First-principles data

monoclinic SbBiTeSe2 (Cm) was studied in HSE06+D3(BJ), where its calculated smallest direct gap equals 0.977 eV. Experimentally, SbBiTeSe2 (tetradymite solid solution, R-3m) has a band gap of 0.3 eV (77 K, scanning tunneling spectroscopy).
Within DFT-r2SCAN, cubic ScAgZnAl (F-43m) (+2% biaxial strain parallel to (001)) is found to have a frequency of the lowest Γ-point optical mode (negative values denote imaginary frequencies) of 117.7 1/cm.